DFT results

We ran MACE-MPA-0 (machine-learned potential) on ZnIn₂SiO₆ [R3, rhombohedral] and found that its bulk modulus is 99 GPa.
When PbGe₂S₆ [Fdd2, orthorhombic] is calculated with r2SCAN (remark: without LO-TO splitting), the top optical phonon is 426 cm⁻¹.
We ran DD-r2SCANH on ScSeCl [F4̄3m, cubic] and found that its onset of strong absorption (10 per μm) is 3.227 eV, its reflectance at 589 nm is 22.92 %, its refractive index at 589 nm is 2.837, its extinction coefficient at 589 nm is 0.000, its refractive index at 193 nm is 0.951 and its extinction coefficient at 193 nm is 0.976.
When VH₄O₂BrCl [Cm, monoclinic] is calculated with PBEsol (remark: not the ground state), the net moment is 0.33 μB per atom.
We ran MACE-MPA-0 (machine-learned potential) on NbZn₆Sn [P4/mmm, tetragonal] (remark: without LO-TO splitting) and found that its top optical phonon is 197 cm⁻¹.
When 2H β-gallium(II) selenide (-1% biaxial strain in the (10-10) plane) is calculated with rVV10, the lowest optical phonon at the zone centre (negative if imaginary) is 18.99 cm⁻¹.
When cesium hexachloroantimonate(V) [R3̄, rhombohedral] (+2.4% biaxial strain in the (0001) plane) is calculated with r2SCAN, the energy relative to the unstrained cell is 1.908 meV/atom and the mean in-plane stress, positive in tension is 0.374 GPa.
When hydrogen bromide phase III (at 0.5 GPa) is calculated with evGW0@r2SCAN, the computed band gap is 8.20 eV.
We ran r2SCAN on BaMgSb [I4/mmm, tetragonal] and found that its energy of formation is -0.88 eV per atom.
We ran TM on Rb2AuCl [Cmcm] (-2.4% uniaxial strain along [010]) and found that its volume is 35.0 Å³ per atom.
When Zr3HfZn4 [P4/mmm] is calculated with PBEsol, the density of states within about 0.2 eV of the Fermi level is 0.269 states/eV per atom, the shear modulus (Hill average) is 51.47 GPa, the Young's modulus (Hill average) is 135.2 GPa, the elastic constant C11 is 156.7 GPa, the elastic constant C12 is 101.1 GPa and the elastic constant C13 is 103.9 GPa.
We ran r2SCAN on MgCuInTe2S [Cm] and found that its density is 4.852 g/cm³, its mean distance to the nearest neighbour is 2.477 Å, its lattice constant a is 14.18 Å, its lattice constant b is 4.298 Å, its lattice constant c is 6.052 Å and its β of the conventional cell is 114.6 °.
We ran HISS on Y₂ZrAs₃ [I4/mmm, tetragonal] and found that its bulk modulus is 99 GPa.
We ran PBEsol on Co2B [I4/mcm] and found that its volume is 8.4 Å³ per atom. In experiments on it, the volume is 8.85 Å³/atom (diffraction).
We ran MACE-MPA-0+D3(BJ) (machine-learned potential) on SnWMoS₆ [Cm, monoclinic] (+2% uniaxial strain along [010]) and found that its lowest optical phonon at the zone centre (negative if imaginary) is 46.44 cm⁻¹.
When Ti₃O [R3̄c, rhombohedral] is calculated with RPA@r2SCAN, the energy of formation is -1.46 eV per atom.